Computed values

AgCd2AlS4 (I-42m, tetragonal) / Boltzmann equation in r2SCAN / mean lattice thermal conductivity at 300 K by the Boltzmann equation in r2SCAN: 2.13 W/(m K) / lattice thermal conductivity in its worst direction at 300 K by the Boltzmann equation in r2SCAN: 2.10 W/(m K) / ratio of the best direction's lattice thermal conductivity to the worst's at 300 K by the Boltzmann equation in r2SCAN: 1.02 / mean width of the phonons, as a share of their frequency, at 300 K by the Boltzmann equation in r2SCAN: 2.53 % / share of the lattice thermal conductivity that is tunnelling between modes at 300 K by the Boltzmann equation in r2SCAN: 4.20 %
GeSi7 (P-43m, cubic) / DFT-r2SCAN / volume: 20.4 Å³/atom
brannerite-type manganese metavanadate (C2/m, monoclinic) / r2SCAN+U / bulk modulus: 79 GPa
Ag2ZnSiTe4 (I-4, tetragonal) / r2SCAN+rVV10 / lattice thermal conductivity along a at 300 K by the Boltzmann equation in r2SCAN: 1.10 W/(m K) / lattice thermal conductivity along b at 300 K by the Boltzmann equation in r2SCAN: 1.10 W/(m K) / lattice thermal conductivity along c at 300 K by the Boltzmann equation in r2SCAN: 0.96 W/(m K) / free path beyond which half of the heat is carried at 300 K by the Boltzmann equation in r2SCAN: 36.2 nm / mean lattice thermal conductivity with one isotope of each element at 300 K by the Boltzmann equation in r2SCAN: 1.06 W/(m K) / share of the heat-carrying phonons' scattering that is by four-phonon collisions at 300 K by the Boltzmann equation in r2SCAN: 28.0 %
PtSnO4 (P2/m, monoclinic) / DFT-r2SCAN / density: 9.10 g/cm³ / energy above competing phases: 27 meV/atom / cohesive energy: 4.60 eV/atom
PbZr3O4F6 (Fm-3m, cubic) / DFT-HSE06 / calculated band gap: 4.10 eV
MgHgSe2 (Pmn21, orthorhombic), gap: own, wavelength: 589, thickness: 500 / DFT-r2SCAN / calculated height of the onset of absorption above the band gap: 0.14 eV / calculated Kane energy of the transition across the least direct gap: 2.82 eV / refractive index at 589 nm: 2.82 / birefringence at 589 nm: 0.119
rock-salt BaSe (Fm-3m) / r2SCAN+rVV10 / volume: 36.1 Å³/atom [lab value: volume 35.94 Å³/atom (diffraction)]